PBE+D3 predicts that K$_2$Sn$_2$S$_5$ (space group C2/c) has a ΔH$_f$ of -0.83 eV per atom. r2SCAN+rVV10 gives Ag2GeS3 (space group Cmc21) a unit-cell edge length a of 11.679 Å, a b lattice parameter of 7.027 Å and a lattice constant c of 6.415 Å. In experiments on it, a = 11.791, b = 7.079, c = 6.344 Å (diffraction, on the paper's own axes).